DFT results

* ordered Cd0.75Zn0.25S0.5Se0.5 in P3m1, #156: vdW-DF volume 27.3 Å³/atom
* Au1 Ca1 N1 Sr1 in Cmcm, #63: PBEsol volume 21.0 Å³/atom
* Fe2 Se6 Sr1 in P-31m, #162, under 1.5 GPa: MS0 (remark: doubtful) volume 22.9 Å³/atom
* Pd1 V2 in Cmcm, #63: PET-OMAD-S (machine-learned potential) volume 13.4 Å³/atom
* In1 S1 Sb1 in C2/m, #12: HSE06+D3(BJ) volume 27.2 Å³/atom
* TiV3In2Ge2 in P3m1: r2SCAN volume 17.7 Å³/atom
* Ag10 Al1 Cd1 in C2/m, #12, (010) in-plane biaxial strain of -2.25%: PBEsol volume 16.4 Å³/atom
* C4H5F2NO2 in P21/c, at 1.5 GPa: HSE06+D3(BJ) volume 8.4 Å³/atom; vs experimental value: C4H5F2NO2 (P21/c) at ambient pressure: volume 9.49 Å³/atom (293 K, diffraction)
* O7 Pd1 Y4 in C2/m, #12: SevenNet-0 (machine-learned potential) volume 13.7 Å³/atom
* Co4 P1 Si3 Y2 in P4mm, #99, uniaxial strain ε = +2% along [110]: r2SCAN volume 14.4 Å³/atom
* Au1 Co7 In4 in P-6m2, #187: PET-OMat-S (machine-learned potential) volume 15.1 Å³/atom
* Hf3 Pb3 Pd2 in P-62m, #189: PET-MAD-S 1.6 (machine-learned potential) volume 21.3 Å³/atom
* Ni3 Ta1 in P21/m, #11: EAM (force field) volume 11.9 Å³/atom; vs experimental value: Ni3 Ta1 (Pmmn): volume 12.34 Å³/atom (diffraction)
* RhPt8 in I4/mmm: PBEsol volume 14.9 Å³/atom
* C31H19N3 in Cc, #9, (001) in-plane biaxial strain of -0.5%: PET-OMAD-S+D3(BJ) (machine-learned potential) volume 9.6 Å³/atom; vs experimental value: unstrained C31H19N3 (Cc): volume 10.31 Å³/atom (102 K, diffraction)
* C14H22Cl2Cu2N4O2 in P-1, #2, under 6 GPa: rVV10 (remark: doubtful: the cell isn't fully relaxed) volume 7.7 Å³/atom; vs experimental value: C14H22Cl2Cu2N4O2 (P-1) at ambient pressure: volume 9.98 Å³/atom (293 K, diffraction)
* chalcopyrite silver thiogallate, (100) in-plane biaxial strain of +1.6%: MACE-MPA-0+D3(BJ) (machine-learned potential) volume 21.5 Å³/atom; vs experimental value: unstrained AgGaS2 (I-42d): volume 21.15 Å³/atom (diffraction)
* Ag1 Cu1 Ni1 Pt1 Ru4 in Pmm2, #25: PBEsol volume 13.4 Å³/atom
* As1 Cu3 S4 in Pc, #7: PBEsol (remark: doubtful: it relaxed to a cell whose proportions differ from the given one's by over 8%) volume 17.5 Å³/atom; vs experimental value: As1 Cu3 S4 (Pmn21): volume 18.46 Å³/atom (diffraction)
* Al4 As5 In2 Sb1 in P3m1, #156, (0001) in-plane biaxial strain of +0.5%: r2SCAN volume 25.9 Å³/atom
* Mn2RuAuSb2 in P-4m2: LDA volume 18.8 Å³/atom
* La1 P1 Rh1 in I41md, #109: r2SCAN volume 20.5 Å³/atom
* Co3 Ru1 in P-6m2, #187: SevenNet-0 (machine-learned potential) volume 11.9 Å³/atom
* Mg1 Pb1 Se4 Zn2 in I-42m, #121: MACE-MPA-0 (machine-learned potential) volume 28.3 Å³/atom
* WO3 in Pm-3m, at 5 GPa: HSE06 volume 13.4 Å³/atom; vs experimental value: WO3 (P21/c) at ambient pressure: volume 13.24 Å³/atom (diffraction)
* B7 N1 P6 in I-4m2, #119: PET-OMat-S (machine-learned potential) volume 10.9 Å³/atom
* Co5 Ir3 in Pmm2, #25: MACE-MPA-0 (machine-learned potential) volume 12.4 Å³/atom
* LaAgIn5 in P4/mmm, -2.25% biaxial strain in the (001) plane: r2SCAN volume 25.3 Å³/atom
* C3H5N9 in P-1, #2, under 4.5 GPa: rVV10 volume 8.2 Å³/atom; vs experimental value: C3H5N9 (P-1) at ambient pressure: volume 9.92 Å³/atom (150 K, diffraction)
* La4SbP2Se in P2/m: MACE-MPA-0 (machine-learned potential) volume 29.7 Å³/atom
* barium fluoride in P4/nmm, #129, uniaxial strain ε = -0.5% along [110]: PBEsol volume 17.6 Å³/atom; vs experimental value: unstrained BaF2 (Fm-3m): volume 19.86 Å³/atom (diffraction)
* Al3 Ga4 P3 Sb4 in R3m, #160: MACE-MPA-0 (machine-learned potential) volume 25.7 Å³/atom